## zinc-blende CuCl in F-43m
PBE+D3 results
lattice parameter a: 5.336 angstrom
experiment: a = 5.406 Å (γ, cubic, 298 K)

## L21 Co₂FeGe
AM05 results
lattice parameter a: 5.640 angstrom
experiment: a = 5.738 Å

## MgS in F-43m
r2SCAN0 results
lattice parameter a: 5.648 angstrom
experiment: a = 5.62 Å (zincblende)

## GeIn₂Li₂Se₆ in Cc
optB86b-vdW results
lattice parameter a: 12.775 angstrom
cell length b: 7.458 angstrom
c-axis length: 12.744 angstrom
unit-cell angle β: 110.20 degrees
experiment: a = 12.723, b = 7.453, c = 12.67 Å (single crystal, 296 K, single-crystal diffraction, on the paper's own axes)

## spinel Sn3N4 in Fd-3m
r2SCAN+D3 results
lattice parameter a: 9.009 angstrom
experiment: a = 9.037 Å (powder, neutron diffraction)

## rock-salt CsH
PBE+D3 results
lattice parameter a: 6.317 angstrom
experiment: a = 6.38 Å (NaCl type (B1))

## CrB-type BNb
PBE+D3 results
lattice parameter a: 3.273 angstrom
cell length b: 8.674 angstrom
c-axis length: 3.142 angstrom
experiment: a = 3.297, b = 8.722, c = 3.165 Å (on the paper's own axes)

## ScRh3 in Pm-3m
DFT (LDA) results
lattice parameter a: 3.838 angstrom
experiment: a = 3.9 Å (Cu3Au type)

## monoclinic GeP
DFT-PBE results
remark: it relaxed far from the starting structure
lattice parameter a: 17.373 angstrom
cell length b: 3.657 angstrom
c-axis length: 10.019 angstrom
unit-cell angle β: 110.30 degrees
experiment: a = 15.195, b = 3.634, c = 9.194 Å (single crystal, single-crystal X-ray diffraction, on the paper's own axes)

## tetragonal BH₄K
BEEF-vdW results
lattice parameter a: 4.808 angstrom
c-axis length: 6.716 angstrom
experiment: a = 4.7, c = 6.598 Å (10 K, X-ray powder diffraction)

## B₄Li₂O₇ in I4₁cd
rVV10 results
lattice parameter a: 9.503 angstrom
c-axis length: 10.413 angstrom
experiment: a = 9.479, c = 10.29 Å (diomignite, synthetic)

## C₂LuNi in Amm2
DFT-PBE results
lattice parameter a: 3.478 angstrom
cell length b: 4.492 angstrom
c-axis length: 5.954 angstrom
experiment: a = 3.45, b = 4.479, c = 5.986 Å (295 K, powder X-ray diffraction, on the paper's own axes)

## D023 ZrAl3 in I4/mmm
PBE0 results
lattice parameter a: 3.997 angstrom
c-axis length: 17.236 angstrom
experiment: a = 3.998, c = 17.28 Å (diffraction)

## Al₂Co₃O₁₂Si₃ in Ia3̄d
DFT-HSE06 results
lattice parameter a: 11.450 angstrom
experiment: a = 11.46 Å (diffraction)

## Si₃U in Pm3̄m
MS2 results
lattice parameter a: 3.976 angstrom
experiment: a = 4.03 Å (diffraction)

## Si₃V₅ in I4/mcm
vdW-DF-cx results
lattice parameter a: 9.335 angstrom
c-axis length: 4.689 angstrom
experiment: a = 9.428, c = 4.755 Å (tetragonal)